Simulation summary

As measured, Au2Mn (tetragonal, I4/mmm) at ambient pressure has a saturation moment per atom of 1.16 μB (in a saturating field, field-induced ferromagnetic state, extrapolated to infinite field and 0 K, magnetization). DFT-PBE predicts that Au2Mn [I4/mmm] (at 10 GPa) has a magnetic moment of 1.32 μB per atom.
Experimentally, unstrained Fe0.5Ni0.5 (alloy, Fm-3m) has a saturation moment per atom of 1.69 μB (experimental value quoted from Swartzendruber et al.). DFT-PBE predicts that L10 FeNi [P4/mmm] (+1.6% uniaxial strain along [001]) has a magnetic moment of 1.62 μB per atom.
DFT-PBE predicts that MoNbO8V2 [Cmmm] (-2% biaxial strain in the (100) plane) has a magnetic moment of 0.31 μB per atom.
DFT-PBEsol gives CuO2Zn [P-4m2] a magnetic moment of 0.20 μB per atom.